{"compound": "orthorhombic Sn3Si3C4Ge2", "space_group": "Pmm2, orthorhombic", "method": "PBEsol", "density of states within about 0.4 eV of the Fermi energy [states/eV per atom]": 0.134}
{"compound": "gamma-zirconium monohydride", "space_group": "P42/mmc, tetragonal", "method": "LDA", "density of states within about 0.2 eV of the Fermi energy [states/eV per atom]": 0.560}
{"compound": "tetragonal Rb2CaMgBi2", "space_group": "P-4m2, tetragonal", "method": "vdW-DF3-opt2", "V/N [Å3/atom]": 38}
{"compound": "tetragonal Fe3Zn", "space_group": "I4/mmm, tetragonal", "method": "PBEsol+DMFT", "largest paramagnetic-state d-shell local moment at long times [μB]": 1.969, "maximum equal-time d-shell moment [μB]": 2.391}
{"compound": "trigonal Ti2VSnSe8", "space_group": "P3m1, trigonal", "system": "in the W2VSnSe8 lattice", "method": "rev-vdW-DF2", "total magnetic moment per atom [μ_B/atom]": 0.1}
{"compound": "cubic LaCu7O12", "space_group": "Im-3, cubic", "method": "mBEEF", "calculated E_g [eV]": 0.0}
{"compound": "K2NiH4", "space_group": "I4/mmm", "system": "on the lattice of Rb2NiH4", "method": "PET-OMat-S (machine-learned potential)", "elastic stiffness constant C44 [GPa]": 2.67, "ν_H": 0.233, "speed of sound (longitudinal, polycrystalline) [km s⁻¹]": 3.091, "transverse sound velocity v_t of the polycrystalline aggregate [km s⁻¹]": 1.823, "Debye temperature from elastic constants [K]": 221.1}
{"compound": "tetragonal La2PdCuSb2O2", "space_group": "P-4m2, tetragonal", "method": "MACE-MPA-0 (machine-learned potential)", "lowest optical-branch frequency at the BZ center (negative for an imaginary mode) [cm-1]": 56.09}
{"compound": "zircon scandium vanadate", "system": "-2.4% uniaxial strain parallel to [001]", "method": "HSE06", "V/N [Å3/atom]": 12, "observed": "unstrained ScVO4 (I41/amd): volume 11.72 Å³/atom (diffraction)"}
{"compound": "trigonal Sn2VSSe5", "space_group": "P3m1, trigonal", "method": "MS2", "density of states within about 0.2 eV of the Fermi energy [states/eV per atom]": 0.311, "DOS spin polarization near E_F [%]": 65.21, "largest local spin magnetic moment μ_spin [μB]": 1.560}
{"compound": "MnRu5Si4", "space_group": "P4/mmm", "method": "r2SCAN", "remark": "not the ground state; doubtful", "DOS spin polarization near E_F [%]": 54.73}
{"compound": "Ag7Cd", "space_group": "Fm-3m", "method": "N12-SX", "density of states within about 0.2 eV of the Fermi energy [states/eV per atom]": 0.245}
{"compound": "triclinic C7H7NO3S", "space_group": "P-1, triclinic", "system": "under 2 GPa", "method": "rVV10", "remark": "without LO-TO splitting", "top zone-centre optical mode [cm-1]": 3179}
{"compound": "orthorhombic Na2AgAuTe2", "space_group": "Amm2, orthorhombic", "method": "r2SCAN+SOC", "remark": "doubtful: it includes the strain energy of another functional's geometry", "total-energy difference E − E(ordered P-6m2) [meV per atom]": 3.633}
{"compound": "orthorhombic BaCaSn2O6", "space_group": "Amm2, orthorhombic", "method": "rigid-ion Morse (force field)", "lowest optical-branch frequency at the BZ center (negative for an imaginary mode) [cm-1]": -33.33}
{"compound": "trigonal IrAg2CuAl4", "space_group": "P3m1, trigonal", "method": "vdW-DF-C09", "density of states within about 0.2 eV of the Fermi energy [states/eV per atom]": 0.222}
{"compound": "rhombohedral InCuS2", "space_group": "R-3m, rhombohedral", "method": "HSE06", "remark": "doubtful", "orientationally averaged effective hole mass (harmonic average) [m_e]": 0.667, "observed": "InCuS2 (roquesite, I-42d): hole mass 1.3 m_e (Hall effect)"}
{"compound": "orthorhombic Mn2CoNi4", "space_group": "Imm2, orthorhombic", "method": "HSE06", "density of states within about 0.2 eV of the Fermi energy [states/eV per atom]": 0.303, "DOS spin polarization near E_F [%]": -28.03, "largest local spin magnetic moment μ_spin [μB]": 3.817}
{"compound": "hexagonal LuIrAl", "space_group": "P-62m, hexagonal", "method": "HISS", "density of states within about 0.2 eV of the Fermi energy [states/eV per atom]": 0.424}
{"compound": "tetragonal Ta3NbMo2", "space_group": "I4/mmm, tetragonal", "system": "biaxial ε_∥ = +1%, (001) plane", "method": "r2SCAN", "V/N [Å3/atom]": 17}
{"compound": "tetragonal RuNi2Cu2Al5", "space_group": "P4mm, tetragonal", "method": "r2SCAN", "elastic stiffness constant C33 [GPa]": 265.3, "elastic stiffness constant C44 [GPa]": 115.7, "ν_H": 0.264, "speed of sound (longitudinal, polycrystalline) [km s⁻¹]": 6.731, "transverse sound velocity v_t of the polycrystalline aggregate [km s⁻¹]": 3.813, "Debye temperature from elastic constants [K]": 543.2}
{"compound": "monoclinic CuV3O8", "space_group": "C2/m, monoclinic", "system": "biaxial ε_∥ = +1%, (010) plane", "method": "PBEsol", "remark": "doubtful: the result may have an error that comes from the set-up or the analysis", "total magnetic moment per atom [μ_B/atom]": 0.0}
{"compound": "rhombohedral Rb2InBiBr6", "space_group": "R3, rhombohedral", "method": "LDA", "electron effective mass m* [m_e]": 0.43}
{"compound": "Co4Al3Ni", "space_group": "Immm", "method": "SevenNet-l3i5 (machine-learned potential)", "V/N [Å3/atom]": 12}
{"compound": "Ti3MoSi2", "space_group": "Fmm2", "method": "PET-MAD-S 1.6 (machine-learned potential)", "V/N [Å3/atom]": 15}
{"compound": "half-Heusler NiMnSb", "space_group": "F-43m, cubic", "system": "biaxial ε_∥ = +1.5%, (001) plane", "method": "PET-OMat-S (machine-learned potential)", "V/N [Å3/atom]": 18, "observed": "unstrained NiMnSb (F-43m): volume 17.16 Å³/atom (diffraction)"}
{"compound": "tetragonal tungsten trioxide", "space_group": "P4/ncc, tetragonal", "system": "+1.5% strain along [001], no Poisson relaxation", "method": "r2SCAN", "calculated E_g [eV]": 1.5, "observed": "WO3 (P21/c): band gap 2.6 eV (n-type)"}
{"compound": "triclinic C6Al2Cl10N2S4", "space_group": "P-1, triclinic", "method": "r2SCAN+rVV10", "V/N [Å3/atom]": 22, "observed": "volume 22.63 Å³/atom (293 K, diffraction)"}
{"compound": "tetragonal VNi", "space_group": "P4/mmm, tetragonal", "method": "PBEsol", "V/N [Å3/atom]": 11}
{"compound": "triclinic C20H14N2O8", "space_group": "P-1, triclinic", "system": "under 8 GPa", "method": "PBEsol+D3(BJ)", "calculated E_g [eV]": 1.3}
{"compound": "rhombohedral In2Al5As6Sb", "space_group": "R3m, rhombohedral", "system": "+1.5% strain along [1-100], no Poisson relaxation", "method": "r2SCAN", "mean NN distance [Å]": 2.511, "minimum first-shell distance around Sb [Å]": 2.653, "maximum first-shell bond length around antimony [Å]": 2.715}
{"compound": "cubic K3NaNb4O12", "space_group": "Im-3m, cubic", "system": "biaxial ε_∥ = -3.6%, (111) plane", "method": "PET-OMat-S (machine-learned potential)", "V/N [Å3/atom]": 13}